Calculated properties

L10 FeNi (#123), +3.6% shear, axes [001] and [100] / PBEsol+DMFT / calculated band gap: 0.00 eV
Ti$_{2}$Ge$_{5}$C$_{7}$ (#160), biaxial ε$_{∥}$ = -2.4%, (0001) plane / DFT (r2SCAN) / volume: 11.8 Å³ per atom
Pt2Mo-type Ni$_{2}$V (#71), biaxial ε$_{∥}$ = +0.8%, (010) plane / MEAM (force field) (remark: doubtful: it relaxed to a cell whose proportions differ from the given one's by over 8%) / volume: 12.3 Å³ per atom [measured: unstrained Ni2V (Immm): volume = 11.57 Å³/atom (diffraction)]
TaLaSrBaO$_{6}$ (#8) / DD-PBE0 / calculated smallest direct gap: 6.011 eV